Calculated properties

MnPt6Ni in P4/mmm by DFT-LDA → V/N 13.9 Å3/atom
NiRuF6 in P312 by DFT (PBEsol) → V/N 11.4 Å3/atom
Ti5Ge3Se in P63/mcm by N12 → V/N 15.3 Å3/atom
W3MoCu2Ru10 in P4/mmm by DFT (PBEsol) → V/N 13.7 Å3/atom
Y2InGa2N5 in I4mm by DFT (PBEsol) → V/N 12.3 Å3/atom
TiMo3W2PtCu in Pm by r2SCAN meta-GGA → V/N 15.2 Å3/atom
PtSn4 in Ccce by HSE06 hybrid DFT → V/N 23.6 Å3/atom [measured: volume 23.39 Å³/atom (diffraction)]
Ge2H6O2S in Cmcm, under uniaxial strain of -1.5% in the [010] direction by r2SCAN+D3(BJ) → V/N 13.8 Å3/atom
CeGa in Cmcm, -1% isotropic strain within the (001) plane by DFT (PBEsol) → V/N 23.8 Å3/atom
ordered Ta0.4Nb0.6 in I4/mmm by r2SCAN+SOC → V/N 18.0 Å3/atom
AuAgBr5 in C2/m by DFT (PBEsol) (remark: doubtful: the cells may differ in a second way, such as a distortion that only some of them made, so their differences needn't come from the stated change) → V/N 31.6 Å3/atom
SrCl2 in Pnnm by PET-OMat-S+D3(BJ) (machine-learned potential) → V/N 33.1 Å3/atom [measured: SrCl2 (Fm-3m): volume 28.23 Å³/atom (diffraction)]
Pb2SiC in R3m by PET-OMAD-S (machine-learned potential) → V/N 21.1 Å3/atom
6H-zinc sulfide, +2% isotropic strain within the (10-10) plane by HSE06 hybrid DFT → V/N 20.4 Å3/atom [measured: unstrained ZnS (4-layer polytype, P63mc): volume 19.81 Å³/atom (diffraction)]
Na2SnS2Te in Imm2 by DFT (PBEsol) → V/N 31.5 Å3/atom
Ba5In in P4/mmm, under uniaxial strain of +2% in the [100] direction by PET-OMat-S (machine-learned potential) → V/N 56.7 Å3/atom
Cu4Ni2SiGeO10 in Cm by PET-OMat-S (machine-learned potential) → V/N 11.9 Å3/atom
CaInSbSe in R3m by SevenNet-l3i5 (machine-learned potential) → V/N 36.1 Å3/atom
Fe2Pd8Ir in C2/m by DFT (PBEsol) → V/N 14.1 Å3/atom
In2Al2P3Sb in R3m, -1% isotropic strain within the (11-20) plane by r2SCAN meta-GGA → V/N 24.7 Å3/atom
Hg3CdSe2Te2 in R3m by BEEF-vdW → V/N 34.8 Å3/atom
cubic perovskite KOsO3 by rev-vdW-DF2 → V/N 12.0 Å3/atom
ordered Cd0.5Zn0.5Se in P3m1 by DFT (PBEsol) → V/N 25.3 Å3/atom
WC-type molybdenum monocarbide by r2SCAN meta-GGA → V/N 10.3 Å3/atom
LaLuAl2O6 in P-3m1, under an applied pressure of 5 GPa by PET-OMat-S (machine-learned potential) → V/N 12.2 Å3/atom
BaAl2SnO6 in P4/mmm, under an applied pressure of 8 GPa by PET-OMat-S (machine-learned potential) → V/N 10.6 Å3/atom
Mn2IrCo2PdGa2 in P-4m2 by DFT (PBEsol) → V/N 12.7 Å3/atom
Zn3HgSSe3 in Pm by DFT-LDA → V/N 22.9 Å3/atom
In5N2As2Sb in Cm by DFT (PBEsol) → V/N 23.1 Å3/atom
PtAl3 in P63/mmc by OFR2 → V/N 15.7 Å3/atom
ZnPd2In in Fm-3m by GAM → V/N 16.8 Å3/atom
TiCoIrAl in P4222 by r2SCAN meta-GGA → V/N 13.5 Å3/atom